First-principles data

(100)-oriented ordered AlP0.8As0.2 surface (No. 44), 3.9 Å film / r2SCAN / surface energy per unit area: 0.80 J/m2
alpha-cristobalite silicon(IV) oxide / LDA / calculated electronic band gap: 5.50 eV [measured: SiO2 (phase not stated): band gap = 9.0 eV (300 K)]
(110)-oriented B2 BeNi surface, 7.3 Å film / SevenNet-l3i5 (machine-learned potential) / surface energy per unit area: 2.23 J/m2
tetragonal germanium oxide, N at the O position, 1 in 16 / vdW-DF-cx / calculated largest Eg near the Fermi energy: 0.619 eV / calculated E_gap (HOMO-LUMO): 0.619 eV [measured: undoped GeO2 (rutile, P42/mnm): band gap = 4.68 eV]
1T-cobalt ditelluride / rev-vdW-DF2 / volume per atom: 22.4 Å3/atom [measured: CoTe2 (Pnnm): volume = 21.60 Å³/atom (diffraction)]
BiSeI (Pnma) / HSE06@PBE / calculated electronic band gap: 2.21 eV [measured: band gap = 1.29 eV (powder, diffuse reflectance)]
Sc5InN6 (C2/m), (100) surface, 14.3 Å film / optB88-vdW / electron affinity (EA): 3.46 eV
NbMo (Cmmm), (010) surface, 9.2 Å film / AM05 / DOS near EF (about ±0.2 eV): 0.892 states/eV per atom
CoSBr (Pmmn) / WC+SOC / DOS near EF (about ±0.2 eV): 0.282 states/eV per atom
BiSbSeTe2 (No. 12) / MACE-MPA-0+D3(BJ) (machine-learned potential) / bulk modulus K: 34 GPa
NiBr2 (R-3m), sheet, 2 layers / PET-OMat-S+D3(BJ) (machine-learned potential) / cleavage energy: 0.29 J/m2
NbMo3C2N2 (No. 156), S at the N position (next to 3 Mo and 3 Nb), under +1.2% of biaxial strain in the (0001) plane, 1 in 8 / PBE / DOS near EF (about ±0.4 eV): 0.307 states/eV per atom
ordered KMg0.5Zn0.5F3 (No. 225) / HSE06 / calculated electronic band gap: 8.15 eV
2H-MoS2 (P63/mmc), neutral Mo vacancy, 24-atom cell / LDA (remark: doubtful: the moment doesn't fit the electron count, so bands are partly filled on this k-mesh) / calculated E_gap (HOMO-LUMO): 0.000 eV
GeSiSO3 (No. 1) / PBEsol / calculated electronic band gap: 3.49 eV
Hf2ZrC3 (P-3m1), (10-10) surface, 11.4 Å film / PW91 / work function: 3.86 eV
Zn3F2Br4 (No. 139) / LDA / calculated electronic band gap: 1.68 eV
ordered W0.5Mo0.5O3 (No. 31), 2D form, 2 layers / rev-vdW-DF2 / calculated smallest direct gap: 2.122 eV
(010)-oriented ordered In0.5Al0.5P surface (No. 26), 13.8 Å film / PBEsol / electron affinity (EA): 4.00 eV
Pd2Ni5 (C2/m), (100) surface, 12.5 Å film / PET-OMat-S (machine-learned potential) / surface energy per unit area: 1.96 J/m2
ZnB2CSi (No. 31) / PET-MAD-S 1.6 (machine-learned potential) (remark: doubtful: it relaxed to a cell whose proportions differ from the given one's by over 8%) / formation enthalpy: 0.36 eV per atom
ordered Ga0.875Al0.125P0.75Sb0.25 (No. 6), neutral antisite Sb on the Ga sublattice (site 6 of 7), 32-atom cell, from the pure elements / MACE-MPA-0 (machine-learned potential) / energy of formation: 1.60 eV
Al2PAs (R3m), (11-20) surface, 6.0 Å film / HSEsol / calculated electronic band gap: 0.95 eV
CuNiSn8 (No. 21) / r2SCAN (remark: doubtful: the reference from which the result counts may be unsound) / E_mix (ref. CuSn4 and NiSn4, both Ccce): 0.788 meV per atom
(110)-oriented barium yttrium tantalate surface (No. 225), 9.0 Å film / PBE / electron affinity (EA): 3.04 eV
GST-124 (No. 160) / rev-vdW-DF2 / cell length a: 4.283 Å / c-axis length: 41.22 Å / crystal density: 6.289 g/cm³ / average distance from each atom to its closest neighbor: 2.993 Å / mean interlayer distance: 13.74 Å [measured: GeSb2Te4 (stable, layered, R-3m): density = 6.467 g/cm³ (calculated from lattice parameters)]
(11-20)-oriented ordered W0.5Mo0.5N surface (No. 194), 5.6 Å film / LDA / average distance from each atom to its closest neighbor: 2.058 Å / separation of the film's two opposite outermost atomic planes: 4.011 Å / separation of the closest pair of atoms: 2.047 Å
antifluorite Mg2Sn (Fm-3m) / SevenNet-0 (machine-learned potential) / volume per atom: 26.4 Å3/atom [measured: volume = 25.73 Å³/atom (diffraction)]
(101)-oriented Sc2Co surface (No. 140), 8.4 Å film / PBE / calculated electronic band gap: 0.00 eV
(001)-oriented iridium surface, 15.3 Å film / vdW-DF-C09 / DOS near EF (about ±0.2 eV): 1.045 states/eV per atom
CdI2-type hafnium(IV) sulfide / r2SCAN+D3(BJ) / volume per atom: 22.2 Å3/atom
ordered InSe0.75S0.25 (No. 156), neutral S vacancy, 32-atom cell, from the pure elements / PBE+D3(BJ) / energy of formation: 2.61 eV